At the rSCAN level, Heusler NbRu2Al shows a V/N of 15 A^3/atom. In the lab, it shows a volume of 14.43 Å³/atom (diffraction).